formula; space group; system; theory; remark; result; measured
SnO2; #186; biaxially strained by +1.5% in the (0001) plane; DFT (r2SCAN); -; calculated energy gap 1.83 eV; unstrained SnO2 (phase not stated): band gap 3.6 eV (macroscopic bulk)
Ag5PS4I2; #38; biaxially strained by +1% in the (001) plane; DFT (PBEsol); -; volume 23.0 A^3/atom; -
rock-salt MgO; -; biaxially strained by +1.6% in the (001) plane; DFT (PBEsol); -; "reciprocal of the direction-averaged inverse hole effective mass 0.832 m0; energy relative to the unstrained structure 4.409 meV atom⁻¹; average in-plane stress (tensile positive) 4.842 GPa"; -
SnSi2; I-4m2; -; DFT (PBE); -; volume 25.2 A^3/atom; -
B2 MgAg; Pm-3m; -; TPSS; -; volume 18.2 A^3/atom; volume 17.64 Å³/atom (diffraction)
Pd; #225; -; GFN1-xTB (tight binding); -; "elastic tensor component C11 148.7 GPa; elastic tensor component C12 150.2 GPa; elastic tensor component C44 17.32 GPa"; C11 226.1 GPa (single crystal, 300 K), C12 176.1 GPa (fcc, 0 K), C44 71.73 GPa (single crystal, 300 K)
PbGeSiO6; #3; -; r2SCAN0; -; calculated energy gap 4.06 eV; -
Cs2TlNiF6; #225; -; DFT (r2SCAN); -; "N(E) within ~0.2 eV of E_F 0.222 states/eV per atom; spin polarization near the Fermi level 99.79 %; largest on-site spin moment 1.229 μ_B"; -
PbSiP2; #160; P = 2 GPa; PET-OMAD-S+D3(BJ) (machine-learned potential); -; volume 22.9 A^3/atom; -
W2IrPt; #25; -; TPSS; -; "N(E) within ~0.2 eV of E_F 0.477 states/eV per atom; average Fermi velocity 5.550 10⁵ m/s"; -
GeTaNbO6; #102; -; DFT (PBEsol); doubtful; conduction-band effective mass 0.95 m0; -
SnPtS4; -; free-standing 2D crystal, uniaxial strain of +3% parallel to the shortest primitive vector, no Poisson relaxation; hybrid DFT (HSE06); -; electron affinity χ 4.70 eV; -